When Tl2VF6 in Fm-3m, cubic (+0.8% uniaxial strain along [111]) is calculated with PBEsol (remark: without LO-TO splitting), the ω_max(Γ) is 580 cm⁻¹. We ran PBEsol on ScAlN2 in P-4m2, tetragonal (-1% biaxial strain in the (110) plane) and found that its V/N is 12.2 Å³/atom. When RbBaSb in P63/mmc, hexagonal is calculated with r2SCAN, the V/N is 40.6 Å³/atom. When CaGa2TiO6 in R3 is calculated with r2SCAN, the lowest optical phonon frequency at Γ (imaginary shown as negative) is 150.1 cm⁻¹, the relative permittivity ε_r (electronic contribution, averaged over directions) is 4.500, the directionally averaged long-wavelength refractive index is 2.121 and the birefringence (n_e − n_o) is -0.077. We ran HSE06 on TiRh3 in Pm-3m, cubic (-3% uniaxial strain along [111]) and found that its mean density of states in a window of roughly ±0.2 eV centred on E_F is 0.587 states/eV per atom, its average electron speed at the Fermi level is 5.680 10⁵ m/s, its strain-induced change in total energy is 18.73 meV/atom and its uniaxial tensile stress (negative in compression) is -14.83 GPa. When Ta3AgAu in I4mm, tetragonal is calculated with HSE06, the mean density of states in a window of roughly ±0.4 eV centred on E_F is 0.466 states/eV per atom, the highest zone-center phonon frequency of the computed cell is 185.3 cm⁻¹ and the mixing enthalpy with respect to I4/mmm Ta3Au2 and I4/mmm Ta3Ag2 is -3.800 meV/atom. When KNaSe in P4/nmm, tetragonal is calculated with GAM, the V/N is 30.8 Å³/atom. As measured, KNaSe (Pnma) has a volume of 28.00 Å³/atom (diffraction). When NaAlS2 in R-3m, rhombohedral is calculated with HSE06, the electron band mass is 0.28 m_0.